DFT results

Task: estimate the PBEsol result for zinc-blende GaSb [F-43m] (+3% uniaxial strain along [111]).
Answer: mean atomic volume 29.1 Å³ per atom

Q: What does PBEsol give for MnNiO2 [C2/m] (at the lattice parameters of FeNiO2)?
A: The ⟨dNN⟩ is 2.065 Å and the average of the 6 shortest interatomic distances from the Mn site is 2.090 Å.

Experimentally, K2SnCl6 (P4/mnc) has a volume of 27.61 Å³/atom (diffraction).
Task: estimate the PBE result for tetragonal K2SnCl6 [P4/mnc].
Answer: mean atomic volume 29.9 Å³ per atom

Task: estimate the PBEsol result for Si2SrTi [Pmc2_1] (at 2 GPa).
Answer: electronic DOS in a window of about ±0.2 eV centered on the Fermi energy 0.840 states/eV per atom

Task: estimate the PBE result for LiVH4 [I41md] (remark: not the ground state).
Answer: electronic DOS in a window of about ±0.4 eV centered on the Fermi energy 0.343 states/eV per atom, spin polarisation near the Fermi level 92.78 % and largest local magnetic moment (spin contribution) 1.701 μ_B

Task: estimate the PBE result for Hf3S3Sb2 [P-62m] (remark: doubtful: it includes the strain energy of another functional's geometry).
Answer: formation energy from the elements -0.96 eV per atom

Task: estimate the PET-OMat-S (machine-learned potential) result for Si4TiW2Zr [Pmm2] (remark: without LO-TO splitting).
Answer: highest optical phonon frequency at Γ 417 cm-1

As measured, Ni (Fm-3m) has a Debye temperature of 450 K (low-temperature value).
Task: estimate the LDA result for fcc nickel.
Answer: Debye temperature (elastic) 519.9 K

Task: estimate the PBE result for Na3LiBr4 [P-43m] (remark: without LO-TO splitting).
Answer: highest optical phonon frequency at Γ 271 cm-1

Q: What does MACE-MPA-0 (machine-learned potential) give for LaScB6C6 [R3m]?
A: The mean atomic volume is 9.6 Å³ per atom.

Q: What does GFN1-xTB (tight binding) give for wurtzite GeSi?
A: The G_Hill is 37.98 GPa, the Young's modulus (Voigt–Reuss–Hill average) is 97.61 GPa and the energy difference ΔE with respect to the zincblende phase is 12.79 meV per atom.

Q: What does PBE give for CN2Nb3 [P-3m1] (remark: doubtful: it includes the strain energy of another functional's geometry)?
A: The formation energy from the elements is -0.91 eV per atom.